DFT results

fluorite-type PtSn2 (Fm-3m), +3% uniaxial strain along [111] / PBEsol / mean atomic volume 22.6 Å³ per atom [lab value: unstrained PtSn2 (Fm-3m): volume = 22.25 Å³/atom (diffraction)]
C15 MgCu₂ / EAM (force field) / mean atomic volume 15.2 Å³ per atom [lab value: volume = 14.42 Å³/atom (diffraction)]
B1 lanthanum phosphide, at 6 GPa / PBEsol / mean atomic volume 24.9 Å³ per atom [lab value: LaP (Fm-3m) at ambient pressure: volume = 27.18 Å³/atom (diffraction)]
antifluorite sodium oxide, at 7.5 GPa / r2SCAN / mean atomic volume 12.5 Å³ per atom [lab value: Na2O (Fm-3m) at ambient pressure: volume = 14.25 Å³/atom (diffraction)]
ordered Hf₀.₂₅Ti₀.₇₅N (P4/mmm, #123) / SevenNet-0 (machine-learned potential) / mean atomic volume 10.2 Å³ per atom
rock-salt zirconium nitride, at 2.5 GPa / MS2 / mean atomic volume 11.8 Å³ per atom [lab value: ZrN (Fm-3m) at ambient pressure: volume = 11.99 Å³/atom (diffraction)]
zinc-blende aluminum phosphide / GFN1-xTB (tight binding) / mean atomic volume 21.5 Å³ per atom
TiSiC₂ (R3m, #160) / r2SCAN / mean atomic volume 11.7 Å³ per atom
perovskite MgCNi₃, -1.2% biaxial strain in the (001) plane / PW91 / mean atomic volume 11.0 Å³ per atom
chalcopyrite NaPN2 (I-42d) / PET-OMAD-S (machine-learned potential) / mean atomic volume 10.8 Å³ per atom [lab value: volume = 10.78 Å³/atom (diffraction)]
CdPbS₂ (P4̄m2, #115) / MS2 / mean atomic volume 30.0 Å³ per atom
LaPd₂Pb (P4/mmm, #123) / LDA / mean atomic volume 20.9 Å³ per atom
beta-strontium cyanamide (R3̄m, #166) / PET-OMat-S (machine-learned potential) / mean atomic volume 17.7 Å³ per atom [lab value: volume = 17.12 Å³/atom (293 K, diffraction)]
CSi₇ (P4̄m2, #115) / PET-OMat-S (machine-learned potential) / mean atomic volume 17.6 Å³ per atom
YSeH (P-6m2), +0.8% uniaxial strain along [11-20] / MACE-MPA-0+D3(BJ) (machine-learned potential) / mean atomic volume 16.5 Å³ per atom
L12 PdCu₃ / vdW-DF-cx / mean atomic volume 12.3 Å³ per atom [lab value: volume = 12.56 Å³/atom (diffraction)]
ordered Sc₀.₅In₀.₅N (P4̄m2, #115), +2% biaxial strain in the (001) plane / LDA / mean atomic volume 14.6 Å³ per atom
ordered Si₀.₅Ge₀.₅O₂ (I4₁md, #109) / r2SCAN / mean atomic volume 8.6 Å³ per atom
c-boron arsenide / PBE / mean atomic volume 14.0 Å³ per atom [lab value: volume = 13.63 Å³/atom (diffraction)]
Mg₂FeF₆ (Fm3̄m, #225) / PBEsol / mean atomic volume 11.5 Å³ per atom
rock-salt strontium sulfide (Fm3̄m, #225), at 4 GPa / PBE / mean atomic volume 25.9 Å³ per atom [lab value: SrS (Fm-3m) at ambient pressure: volume = 27.26 Å³/atom (diffraction)]
potassium peroxide (KO) (P6₃/mmc, #194) / PBEsol / mean atomic volume 17.4 Å³ per atom [lab value: KO (Cmce): volume = 19.10 Å³/atom (diffraction)]
Ti₂CGe MAX phase (P6₃/mmc, #194) / PBE / mean atomic volume 13.4 Å³ per atom
cubic zinc sulfide / PBEsol / mean atomic volume 19.2 Å³ per atom [lab value: volume = 19.84 Å³/atom (diffraction)]
body-centered cubic lithium, +1.6% biaxial strain in the (001) plane / r2SCAN / mean atomic volume 21.0 Å³ per atom [lab value: unstrained Li (Im-3m): volume = 21.63 Å³/atom (293 K, diffraction)]
Li₂GeN₂ (I4/mmm, #139) / optB86b-vdW / mean atomic volume 14.5 Å³ per atom
Hf4CN2 (I4/mmm) / r2SCAN / mean atomic volume 13.6 Å³ per atom
chalcopyrite Ga₀.₅In₀.₅As / r2SCAN / mean atomic volume 25.5 Å³ per atom
ordered NaBr₀.₅Cl₀.₅ (P4/mmm, #123) / PBEsol / mean atomic volume 24.0 Å³ per atom
3R-calcium digermanide / LDA / mean atomic volume 22.5 Å³ per atom
A7 antimony, at 0.5 GPa / PET-OMat-S (machine-learned potential) / mean atomic volume 31.5 Å³ per atom [lab value: Sb (R-3m) at ambient pressure: volume = 30.14 Å³/atom (diffraction)]
3C-silicon carbide / AM05 / mean atomic volume 10.3 Å³ per atom [lab value: volume = 10.35 Å³/atom (diffraction)]